Formula & Symmetry & Case & measured & Method & Remark & Result \\
\hline
Cs$_2$VI$_3$F & Immm & - & - & DFT-LDA & - & density of states N(E) averaged over approximately E$_F$ ± 0.2 eV 0.472 states/eV per atom; spin polarization ratio near the Fermi energy 100 %; largest on-site spin moment 2.615 μB \\
Y2PdAg & Fm-3m & - & - & DFT-LDA & - & density of states N(E) averaged over approximately E$_F$ ± 0.2 eV 0.722 states/eV per atom; Fermi velocity averaged over the Fermi surface 4.994 10⁵ m/s \\
C11b MoGe$_2$ & - & +1.5% shear strain between [001] and [100] & - & rVV10 & - & density of states N(E) averaged over approximately E$_F$ ± 0.2 eV 0.305 states/eV per atom; Fermi velocity averaged over the Fermi surface 3.718 10⁵ m/s; strain energy per atom 1.375 meV/atom; shearing stress 1.862 GPa \\
BaLaNi2As2 & P-3m1 & - & - & HISS & - & density of states N(E) averaged over approximately E$_F$ ± 0.2 eV 0.238 states/eV per atom \\
W4C2SiGe & P-6m2 & - & - & TM & - & density of states N(E) averaged over approximately E$_F$ ± 0.2 eV 0.489 states/eV per atom \\
MoCo & P4/mmm & +2% biaxial strain in the (001) plane, other dimensions held & - & GGA-PBEsol & - & density of states N(E) averaged over approximately E$_F$ ± 0.2 eV 0.740 states/eV per atom; Fermi velocity averaged over the Fermi surface 4.628 10⁵ m/s; strain energy per atom 18.97 meV/atom; direction-averaged in-plane stress σ$_{ip}$ (positive for tension) 11.90 GPa \\
VRh$_4$ & I4/m & - & - & GGA-PBEsol & - & density of states N(E) averaged over approximately E$_F$ ± 0.2 eV 1.109 states/eV per atom; polycrystalline shear modulus in the Voigt-Reuss-Hill approximation 143.1 GPa; E$_{VRH}$ 367.5 GPa; single-crystal elastic constant C11 455.4 GPa; single-crystal elastic constant C12 173.2 GPa; single-crystal elastic constant C13 226.2 GPa \\
Ti6In2N & P-3m1 & - & - & r2SCAN meta-GGA & - & density of states N(E) averaged over approximately E$_F$ ± 0.2 eV 1.079 states/eV per atom \\
GaAl$_3$N$_3$As & P3m1 & -2.4% biaxial strain in the (0001) plane & - & HSE12s & - & density of states N(E) averaged over approximately E$_F$ ± 0.2 eV 0.112 states/eV per atom; direction-averaged in-plane stress σ$_{ip}$ (positive for tension) -7.963 GPa \\
Nb$_2$WVC$_4$ & Cm & - & - & HISS+SOC & - & density of states N(E) averaged over approximately E$_F$ ± 0.2 eV 0.297 states/eV per atom \\
rhombohedral Sb & - & -1.5% biaxial strain in the (10-10) plane & - & r²SCAN+SOC & - & density of states N(E) averaged over approximately E$_F$ ± 0.2 eV 0.056 states/eV per atom \\
PdCu$_6$Ge & P$\bar{6}$m2 & - & - & r²SCAN-L & - & density of states N(E) averaged over approximately E$_F$ ± 0.2 eV 0.289 states/eV per atom \\
Ni$_3$Sn$_4$ & C2/m & at 15 GPa & - & r²SCAN-L & - & density of states N(E) averaged over approximately E$_F$ ± 0.2 eV 0.355 states/eV per atom \\
ordered Co$_2$Ge$_{0.5}$Si$_{0.5}$ & P4/mmm & on the lattice of Pt4GeSi & - & DFT-LDA & - & density of states N(E) averaged over approximately E$_F$ ± 0.2 eV 1.893 states/eV per atom; spin polarization ratio near the Fermi energy -70.72 %; largest on-site spin moment 0.793 μB \\
NbTaAl & Imma & on the lattice of NbWAl & - & GGA-PBEsol & - & density of states N(E) averaged over approximately E$_F$ ± 0.2 eV 0.726 states/eV per atom \\
Ge3Si3C2 & Cm & - & - & AM05 & - & density of states N(E) averaged over approximately E$_F$ ± 0.2 eV 0.102 states/eV per atom \\
LiMn3S4F2 & P-3m1 & -1% uniaxial strain along [11-20] & - & DFT-LDA & - & density of states N(E) averaged over approximately E$_F$ ± 0.2 eV 0.397 states/eV per atom; spin polarization ratio near the Fermi energy 63.77 %; largest on-site spin moment 4.205 μB \\
Ge$_3$Te$_4$ & R$\bar{3}$m & - & - & vdW-DF3-opt1 & doubtful & density of states N(E) averaged over approximately E$_F$ ± 0.2 eV 0.535 states/eV per atom \\
LaPt$_2$Sn & R$\bar{3}$m & - & - & HSE06 hybrid DFT & - & density of states N(E) averaged over approximately E$_F$ ± 0.2 eV 0.441 states/eV per atom \\
ordered In$_{0.75}$Ga$_{0.25}$As$_{0.5}$Sb$_{0.5}$ & C2/m & - & - & DFT-LDA & - & density of states N(E) averaged over approximately E$_F$ ± 0.2 eV 0.532 states/eV per atom \\
CaLaAg$_2$ & Fm$\bar{3}$m & - & - & r2SCAN meta-GGA & - & density of states N(E) averaged over approximately E$_F$ ± 0.2 eV 0.741 states/eV per atom; Fermi velocity averaged over the Fermi surface 4.563 10⁵ m/s \\
TiCo$_2$Sn & Fm$\bar{3}$m & on the lattice of HfCo2Sn & unstrained TiCo2Sn (Fm-3m): ordered moment = 1.03 μB (for Co, Moment per Co) & PBEsol+SOC & - & density of states N(E) averaged over approximately E$_F$ ± 0.2 eV 0.326 states/eV per atom; largest on-site spin moment 1.090 μB; max. abs. orbital moment on a single atom 0.046 μB \\
PdAlF$_6$ & C2/m & - & - & r2SCAN meta-GGA & - & density of states N(E) averaged over approximately E$_F$ ± 0.2 eV 0.670 states/eV per atom \\
V$_2$Nb$_4$C$_3$ & P$\bar{3}$m1 & - & - & BLYP & doubtful & density of states N(E) averaged over approximately E$_F$ ± 0.2 eV 0.540 states/eV per atom \\